First-principles data

At the MS-PBEl level, the (110) surface plane of tetragonal Hf<sub>3</sub>Cu (P4/mmm) (6.6 Å film) shows a DOS within ~0.2 eV of E<sub>F</sub> of 1.391 states/eV per atom. According to DFT-PBEsol, the (001) surface plane of tetragonal IrPt (I4<sub>1</sub>/amd) (3.9 Å film) (remark: doubtful) has a DOS within ~0.2 eV of E<sub>F</sub> of 1.530 states/eV per atom. According to r²SCAN+SOC, the (001) surface plane of monoclinic Sc<sub>2</sub>Zr<sub>2</sub>N<sub>3</sub> (C2/m) (10.9 Å film) has a DOS within ~0.2 eV of E<sub>F</sub> of 0.528 states/eV per atom. According to DFT (LDA), an ultrathin sheet of orthorhombic NbTe<sub>5</sub> (Cmcm) (2 layers) has a DOS within ~0.2 eV of E<sub>F</sub> of 0.447 states/eV per atom. According to DFT (LDA), the (110) surface of Ru2IrCuAl2 (P4/mmm) (8.4 Å film) has a DOS within ~0.2 eV of E<sub>F</sub> of 0.998 states/eV per atom. According to DFT-PBEsol, the (11-20) surface plane of hexagonal Hf<sub>4</sub>AuZnN<sub>2</sub> (P-6m2) (4.8 Å film) has a DOS within ~0.2 eV of E<sub>F</sub> of 0.664 states/eV per atom. At the HISS level, the (11-20) surface plane of trigonal ScHfN (P3m1) (8.0 Å film) shows a DOS within ~0.2 eV of E<sub>F</sub> of 0.518 states/eV per atom. At the GAM level, AgNbSe3 (Cmcm) shows a DOS within ~0.2 eV of E<sub>F</sub> of 0.117 states/eV per atom. According to r²SCAN+D3(BJ), tetragonal Hf<sub>3</sub>Se<sub>2</sub> (I4/mmm) has a DOS within ~0.2 eV of E<sub>F</sub> of 0.292 states/eV per atom. According to mBEEF, a (110)-cut slab of Sr<sub>2</sub>Ir (about 8 Å thick, with Rh for the outermost Ir) has a DOS within ~0.2 eV of E<sub>F</sub> of 0.789 states/eV per atom. At the optPBE-vdW level, the (110) surface of FeCoNi (P4/mmm) (3.5 Å film) shows a DOS within ~0.2 eV of E<sub>F</sub> of 1.334 states/eV per atom, a spin polarisation in the vicinity of the Fermi level of -71.31 % and a largest on-site spin moment of 2.875 Bohr magnetons. According to OFR2, Hf2VC3 (I4/mmm) has a DOS within ~0.2 eV of E<sub>F</sub> of 0.376 states/eV per atom. At the DFT-r2SCAN level, the (100) surface of ZrTi3N4 (I4/mmm) (8.6 Å film) shows a DOS within ~0.2 eV of E<sub>F</sub> of 0.480 states/eV per atom. According to DFT-HSE06, the (101) surface of Ti4MoIr5 (P4/mmm) (8.5 Å film) has a DOS within ~0.2 eV of E<sub>F</sub> of 0.459 states/eV per atom. According to TASK, the (10-10) surface plane of hexagonal Sc<sub>6</sub>MnAs<sub>2</sub> (P-62m) (18.7 Å film) has a DOS within ~0.2 eV of E<sub>F</sub> of 0.645 states/eV per atom. According to r²SCAN+rVV10, orthorhombic TaRh<sub>2</sub> (Cmmm) has a DOS within ~0.2 eV of E<sub>F</sub> of 0.452 states/eV per atom. According to DFT-HSE06, the (010) surface plane of orthorhombic Ti<sub>6</sub>RuCu<sub>5</sub> (Cmm2) (6.5 Å film) has a DOS within ~0.2 eV of E<sub>F</sub> of 0.486 states/eV per atom. According to vdW-DF3-opt1, the (100) surface plane of orthorhombic BaCoSi<sub>2</sub> (Pmmn) (3.9 Å film) has a DOS within ~0.2 eV of E<sub>F</sub> of 0.829 states/eV per atom. According to DFT-PBEsol, the (001) surface plane of orthorhombic MnFeB<sub>3</sub> (Cmcm) (10.3 Å film) has a DOS within ~0.2 eV of E<sub>F</sub> of 0.543 states/eV per atom, a spin polarisation in the vicinity of the Fermi level of -24.11 % and a largest on-site spin moment of 2.265 Bohr magnetons. At the DFT-HSE06 level, tetragonal LaYAu<sub>4</sub> (P4/mmm) shows a DOS within ~0.2 eV of E<sub>F</sub> of 0.368 states/eV per atom. According to DFT-PBEsol, the (001) surface plane of orthorhombic Rh<sub>4</sub>Pd (Immm) (20.2 Å film) has a DOS within ~0.2 eV of E<sub>F</sub> of 1.669 states/eV per atom. At the DFT-PBEsol level, the (10-10) surface plane of hexagonal Sc<sub>3</sub>CoGa<sub>3</sub>Sn<sub>2</sub> (P-62m) (6.0 Å film) shows a DOS within ~0.2 eV of E<sub>F</sub> of 0.703 states/eV per atom. According to DFT-HSE06, the (11-20) surface plane of trigonal Y<sub>3</sub>PdAg<sub>2</sub> (P-3m1) (5.0 Å film) (remark: doubtful) has a DOS within ~0.2 eV of E<sub>F</sub> of 0.807 states/eV per atom. According to DFT-HSE06, the (110) surface plane of tetragonal MgSc<sub>5</sub>Ni<sub>4</sub> (P4/mmm) (4.5 Å film) has a DOS within ~0.2 eV of E<sub>F</sub> of 0.603 states/eV per atom. According to DFT-PBEsol, the (11-20) surface plane of hexagonal HfNiP (P6<sub>3</sub>/mmc) (5.5 Å film) has a DOS within ~0.2 eV of E<sub>F</sub> of 0.737 states/eV per atom. At the vdW-DF2 level, the (110) surface plane of cubic Ba<sub>2</sub>As (Fm-3m) (8.2 Å film) shows a DOS within ~0.2 eV of E<sub>F</sub> of 1.029 states/eV per atom. At the PBEsol+SOC level, rhombohedral trimanganese dinitride (R-3c) shows a DOS within ~0.2 eV of E<sub>F</sub> of 0.944 states/eV per atom, a largest on-site spin moment of 2.012 Bohr magnetons and a highest atom-resolved orbital moment m<sub>L</sub> in absolute value of 0.002 Bohr magnetons. As measured, Mn3N2 (I4/mmm) has an ordered moment of 3.4 μB (for Mn, 11 K, neutron powder diffraction). According to r²SCAN+D3(BJ)-ATM, the (100) surface plane of orthorhombic ScPdCu (Cmcm) (6.4 Å film) has a DOS within ~0.2 eV of E<sub>F</sub> of 0.488 states/eV per atom. At the DFT-r2SCAN level, GaAlAs2 (P-3m1) shows a DOS within ~0.2 eV of E<sub>F</sub> of 0.321 states/eV per atom and a ⟨v<sub>F</sub>⟩ of 6.941 10⁵ m/s. According to HISS, the (101) surface plane of tetragonal Cr<sub>3</sub>B<sub>2</sub> (P4/mbm) (7.6 Å film) has a DOS within ~0.2 eV of E<sub>F</sub> of 0.269 states/eV per atom. According to r²SCAN+SOC, the (11-20) surface plane of rhombohedral BaIrGa<sub>2</sub> (R-3m) (12.8 Å film) has a DOS within ~0.2 eV of E<sub>F</sub> of 0.566 states/eV per atom. At the DFT-PBEsol level, tetragonal Co<sub>2</sub>PtNi<sub>2</sub>Al<sub>5</sub> (P4/mmm) shows a DOS within ~0.2 eV of E<sub>F</sub> of 0.454 states/eV per atom.